Calculated properties

[DFT-LDA] hexagonal MoRuCo (P6₃/mmc), uniaxial strain ε = +0.75% along [11̄00]: density of states N(E) averaged over approximately EF ± 0.2 eV = 0.696 states/eV per atom
[MS1] orthorhombic TiZr₂C₂ (Immm), ε_biax = +2% in the (001) plane: density of states N(E) averaged over approximately EF ± 0.2 eV = 0.508 states/eV per atom
[DFT (PBEsol)] tetragonal ZnNiN (P4/mmm), same cell size and shape as MgNiN (remark: doubtful: the average over energy may be far from the value at the Fermi level itself, and can even change the other way): density of states N(E) averaged over approximately EF ± 0.2 eV = 0.752 states/eV per atom
[HSE06 hybrid DFT] tetragonal SrIr₂Si₂ (I4/mmm), uniaxial strain ε = +1.5% along [100]: density of states N(E) averaged over approximately EF ± 0.2 eV = 0.201 states/eV per atom
[AM05] orthorhombic NbMoB₂ (Amm2): density of states N(E) averaged over approximately EF ± 0.2 eV = 0.383 states/eV per atom, mean Fermi velocity ⟨vF⟩ = 5.570 10⁵ m/s
[SCAN+rVV10] tetragonal CoPtNi₂Ge₂ (P4mm), same cell size and shape as PdPtNi₂Ge₂: density of states N(E) averaged over approximately EF ± 0.2 eV = 0.295 states/eV per atom, spin polarisation in the vicinity of the Fermi level = -17.30 %, largest local spin magnetic moment μ_spin = 1.408 Bohr magnetons
[r2SCAN meta-GGA] B19 MoRh, ε_biax = +1% in the (100) plane: density of states N(E) averaged over approximately EF ± 0.2 eV = 0.807 states/eV per atom, mean Fermi velocity ⟨vF⟩ = 4.991 10⁵ m/s, ΔE vs. the undeformed cell = 4.625 meV atom⁻¹, average in-plane stress (σxx + σyy)/2 (tensile > 0) = 5.210 GPa
[r2SCAN+rVV10] rhombohedral Y₃O₂ (R3̄m) (remark: doubtful: the average over energy may be far from the value at the Fermi level itself, and can even change the other way): density of states N(E) averaged over approximately EF ± 0.2 eV = 0.725 states/eV per atom
[optB88-vdW] HfPd (P4/nmm), +3% biaxial strain in the (110) plane: density of states N(E) averaged over approximately EF ± 0.2 eV = 0.921 states/eV per atom, mean Fermi velocity ⟨vF⟩ = 2.276 10⁵ m/s
[vdW-DF3-opt2] trigonal TaPtS₃Se (P3m1): density of states N(E) averaged over approximately EF ± 0.2 eV = 0.365 states/eV per atom
[DFT-LDA] hexagonal CuZnAs (P6₃mc), ε_biax = -1.5% in the (112̄0) plane: density of states N(E) averaged over approximately EF ± 0.2 eV = 0.061 states/eV per atom
[rev-vdW-DF2] trigonal Nb₂ZrS₄Te₂ (P3̄m1): density of states N(E) averaged over approximately EF ± 0.2 eV = 0.624 states/eV per atom
[PBEsol+SOC] B2 PuSb: density of states N(E) averaged over approximately EF ± 0.2 eV = 2.837 states/eV per atom, largest local spin magnetic moment μ_spin = 4.835 Bohr magnetons, largest magnitude of the atomic orbital moment μL = 2.564 Bohr magnetons [lab value: PuSb (Fm-3m): ordered moment = 0.63 μB (for Pu)]
[BEEF-vdW] D022 Ni₃Al: density of states N(E) averaged over approximately EF ± 0.2 eV = 1.303 states/eV per atom, mean Fermi velocity ⟨vF⟩ = 1.795 10⁵ m/s, Voigt–Reuss–Hill shear modulus = 65.78 GPa, Hill-averaged Young's modulus = 175.1 GPa, ΔE (vs. Pm3̄m phase) = 25.32 meV atom⁻¹, Poisson's ratio (Voigt–Reuss–Hill average) = 0.331 [lab value: Ni3Al (L1_2, Pm-3m): shear modulus = 77.3 GPa; Ni3Al (γ', Pm-3m): Young's modulus = 201 GPa (polycrystalline average), Poisson's ratio = 0.308 (polycrystalline average)]
[r2SCAN+SOC] cubic Fe₃Si (Fm3̄m): density of states N(E) averaged over approximately EF ± 0.2 eV = 0.697 states/eV per atom, largest local spin magnetic moment μ_spin = 2.574 Bohr magnetons, largest magnitude of the atomic orbital moment μL = 0.038 Bohr magnetons [lab value: ordered moment = 2.15 μB (Cu2MnAl type, for Fe, Fe II site)]
[r2SCAN meta-GGA] monoclinic BaCaMn₄Sb₄ (Pm) (remark: doubtful: it relaxed to a cell whose proportions differ from the given one's by over 8%): density of states N(E) averaged over approximately EF ± 0.2 eV = 0.345 states/eV per atom, spin polarisation in the vicinity of the Fermi level = 42.98 %, largest local spin magnetic moment μ_spin = 4.324 Bohr magnetons
[DFT-LDA] tetragonal Ag₅Cu₂ (I4/mmm): density of states N(E) averaged over approximately EF ± 0.2 eV = 0.286 states/eV per atom
[r2SCAN+D3(BJ)] Cu2SnGeO6 (Pmm2), -1% biaxial strain in the (001) plane: density of states N(E) averaged over approximately EF ± 0.2 eV = 0.464 states/eV per atom, ΔE vs. the undeformed cell = 1.810 meV atom⁻¹, average in-plane stress (σxx + σyy)/2 (tensile > 0) = -2.084 GPa
[r2SCAN+SOC] cubic Cr₃Ir (Pm3̄m): density of states N(E) averaged over approximately EF ± 0.2 eV = 1.160 states/eV per atom
[DFT (PBEsol)] PuAl3 (Pm-3m) (remark: not the ground state; doubtful): density of states N(E) averaged over approximately EF ± 0.2 eV = 1.948 states/eV per atom, spin polarisation in the vicinity of the Fermi level = 73.82 %, largest local spin magnetic moment μ_spin = 4.978 Bohr magnetons
[DFT-LDA] Mn2CoInN (P4/mmm), +2% biaxial strain in the (001) plane: density of states N(E) averaged over approximately EF ± 0.2 eV = 1.016 states/eV per atom, spin polarisation in the vicinity of the Fermi level = -2.52 %, largest local spin magnetic moment μ_spin = 1.302 Bohr magnetons
[DFT (PBEsol)] CeGa (Cmcm) (remark: doubtful): density of states N(E) averaged over approximately EF ± 0.2 eV = 3.905 states/eV per atom
[rSCAN] Cd3In (Pm-3m): density of states N(E) averaged over approximately EF ± 0.2 eV = 0.329 states/eV per atom, mean Fermi velocity ⟨vF⟩ = 14.73 10⁵ m/s
[DFT-LDA] L12 Fe₃Ge: density of states N(E) averaged over approximately EF ± 0.2 eV = 0.907 states/eV per atom, mean Fermi velocity ⟨vF⟩ = 2.243 10⁵ m/s, spin polarisation in the vicinity of the Fermi level = -66.19 %, largest local spin magnetic moment μ_spin = 2.098 Bohr magnetons [lab value: ordered moment = 2.2 μB (for Fe, magnetization and Mossbauer spectroscopy)]